1. Zr3Nb2Ge3 (P63/mcm): r2SCAN meta-GGA V/N 18.6 A^3/atom
2. Re2 Sn1 Ti3 (P4/mmm): r2SCAN meta-GGA V/N 16.2 A^3/atom
3. O5 Ti1 Tm2 (Pnma): r2SCAN meta-GGA V/N 12.8 A^3/atom
4. Al2 Ca1 N6 Si2 Sr1 (P1): HSE06 hybrid DFT V/N 11.9 A^3/atom
5. Ba2 Bi2 O2 Te3 (C2/m): HSE06+D3 V/N 28.4 A^3/atom
6. CeNi2Zn (P63/mmc): r2SCAN meta-GGA V/N 15.5 A^3/atom [lab value: volume = 15.09 Å³/atom (293 K, diffraction)]
7. Ti3NbTl2C2 (P3m1): r2SCAN+rVV10 V/N 15.3 A^3/atom
8. Ba1 Cu2 Sn2 (P4/nmm): r2SCAN meta-GGA V/N 23.5 A^3/atom
9. BiCu2O4 (I41/a): r2SCAN+U V/N 11.6 A^3/atom
10. Br1 Hf1 (R3̄m): r2SCAN+D4 V/N 24.6 A^3/atom
11. Be1 N1 Pr1 (Cmcm): r2SCAN+rVV10 V/N 15.6 A^3/atom
12. O15 Sc16 (R3̄m): r2SCAN+rVV10 V/N 11.3 A^3/atom
13. In2Ga4O9 (C2/m): r2SCAN meta-GGA V/N 11.7 A^3/atom
14. Ca4GdO(BO3)3 (Cm): HSE06 hybrid DFT V/N 12.6 A^3/atom [lab value: volume = 12.49 Å³/atom (diffraction)]
15. Cu2 Sc1 Te4 Y1 (P2/m): r2SCAN+rVV10 V/N 26.9 A^3/atom
16. α-Sn (Fd-3m): r2SCAN+rVV10 V/N 34.9 A^3/atom [lab value: volume = 34.19 Å³/atom (diffraction)]
17. Ge5Te6 (C2/m): r2SCAN+rVV10 V/N 26.9 A^3/atom
18. C1 Sn3 Zr5 (P6₃/mcm): r2SCAN meta-GGA V/N 20.2 A^3/atom [lab value: volume = 19.82 Å³/atom (diffraction)]
19. AgCuCdSnSe4 (I-4): r2SCAN+rVV10 V/N 25.8 A^3/atom
20. As1 Te3 Y4 (R3̄m): r2SCAN+rVV10 V/N 27.8 A^3/atom
21. Ni1 Rh8 (I4/mmm): r2SCAN meta-GGA V/N 13.4 A^3/atom
22. Fe7Ga3 (C2/m): r2SCAN meta-GGA V/N 12.3 A^3/atom
23. defect chalcopyrite zinc gallium telluride: HSE06+D3 V/N 28.9 A^3/atom
24. cristobalite-type BPO4 (I-4): HSE06 hybrid DFT V/N 10.7 A^3/atom [lab value: volume = 10.38 Å³/atom (diffraction)]